Computed values

the yttrium gallium aluminum oxide Y₂GaAlO₆ (space group P6̄m2, hexagonal) was studied in SevenNet-l3i5 (machine-learned potential), where its volume equals 12.5 Å3/atom.
Measurements on CdO (Fm-3m) find a volume of 12.94 Å³/atom (diffraction). Within LDA, monteponite (CdO) is found to have a volume of 12.4 Å3/atom.
Within PET-OMat-S (machine-learned potential), ordered Ta₀.₅Nb₀.₅P (space group Fmm2, orthorhombic) is found to have a volume of 16.1 Å3/atom.
Within PBEsol, the hafnium titanium niobium carbide HfTi₄NbC₆ (space group P3m1, trigonal) is found to have a volume of 10.5 Å3/atom.
SnGeSi₂O₈ (space group Immm, orthorhombic) (at 9 GPa) was studied in rigid-ion Morse (force field), where its volume equals 9.2 Å3/atom.
Within EAM (force field), Fe3CoNi2 (space group C2/m) (-1% uniaxial strain along [001]) is found to have a volume of 11.3 Å3/atom.
In experiments on Li3Au (Fm-3m), the volume is 15.64 Å³/atom (diffraction). Li₃Au intermetallic (space group Fm3̄m, cubic) was studied in PBEsol (remark: doubtful), where its volume equals 15.0 Å3/atom.
GaInAsSb (space group P3m1, trigonal) was studied in SevenNet-0 (machine-learned potential), where its volume equals 29.8 Å3/atom.
Within PET-OMAD-S (machine-learned potential), beta-Ge3N4 (space group P63/m) (-3.6% biaxial strain in the (0001) plane) is found to have a volume of 11.7 Å3/atom.
Within PBE+D3(BJ), ordered Hf₀.₇₅Ti₀.₂₅Se₂ (space group C2/m, monoclinic) is found to have a volume of 23.3 Å3/atom.
In experiments on unstrained WP2 (C2/m), the volume is 14.60 Å³/atom (diffraction). Within PBE, alpha-WP₂ (+1% uniaxial strain along [001]) is found to have a volume of 14.9 Å3/atom.
H (space group Cmmm, orthorhombic) was studied in LDA, where its volume equals 8.3 Å3/atom.